- TiGe₂O₆ (space group C222, orthorhombic): r2SCAN (remark: doubtful) orientationally averaged effective hole mass (harmonic average) 3.192 m_e
- AgCuSn₈ (space group C222, orthorhombic): PBEsol average DOS within approximately ±0.2 eV of the Fermi level 0.421 states/eV per atom
- CdHgS2 (space group P-4m2), -2.25% biaxial strain in the (001) plane, other dimensions held: Stillinger-Weber (force field) lowest zone-centre optic mode frequency (negative when imaginary) 104.1 1/cm
- PbZn₅S₃Se₃ (space group P3m1, trigonal): HSE06 computed energy band gap 1.46 eV
- ZrOSe (space group I4̄m2, tetragonal), on the lattice of ZrOS: PBEsol average DOS within approximately ±0.2 eV of the Fermi level 0.080 states/eV per atom
- Ga2AuBi3 (space group P6/mmm): PBE average DOS within approximately ±0.2 eV of the Fermi level 0.506 states/eV per atom
- Ni3Ga2Sn2 (space group Cm), +2% uniaxial strain along [100], other dimensions held: MACE-MPA-0 (machine-learned potential) strain-induced change in total energy 2.686 meV atom⁻¹, applied uniaxial stress (σ > 0 for tension) 2.557 GPa
- rock-salt AgBr, at 2 GPa: r2SCAN cell volume per atom 23.2 Å³ per atom; vs lab value: AgBr (Fm-3m) at ambient pressure: volume 24.04 Å³/atom (diffraction)
- wurtzite SiGe (space group P63mc), +0.8% biaxial strain in the (10-10) plane: PBEsol lowest zone-centre optic mode frequency (negative when imaginary) 68.08 1/cm
- CsCuMnF₆ (space group C2/c, monoclinic): PBE+U unit-cell parameter a 10.34 Å, lattice constant b 10.79 Å, lattice parameter c 7.189 Å, cell angle beta (conventional cell) 132.1 °
- Co₄InGe₃ (space group R3, rhombohedral): MACE-MPA-0 (machine-learned potential) elastic constant C44 57.05 GPa, ν_VRH 0.309, longitudinal acoustic velocity (polycrystalline average) 4.985 km/s, vt (polycrystal) 2.618 km/s, θD from the mean sound velocity 367.7 K
- Ba₂PbSnO₆ (space group P4/mmm, tetragonal), -2.25% biaxial strain in the (001) plane: PBEsol cell volume per atom 14.5 Å³ per atom
- ordered Si₀.₅Sn₀.₅ (space group P6₃mc, hexagonal), at 2 GPa: PBEsol cell volume per atom 26.1 Å³ per atom
- La₂YAlO₆ (space group P4/mmm, tetragonal): LAK CBM effective mass 0.63 m_e
- ordered Sn₀.₅Ge₀.₅O₂ (space group Pmn2₁, orthorhombic), -2% uniaxial strain along [100]: PBEsol orientationally averaged effective hole mass (harmonic average) 1.421 m_e, strain-induced change in total energy 4.626 meV atom⁻¹, applied uniaxial stress (σ > 0 for tension) -6.739 GPa
- InGaAlN₃ (space group Cm, monoclinic): SevenNet-0 (machine-learned potential) bulk modulus 164 GPa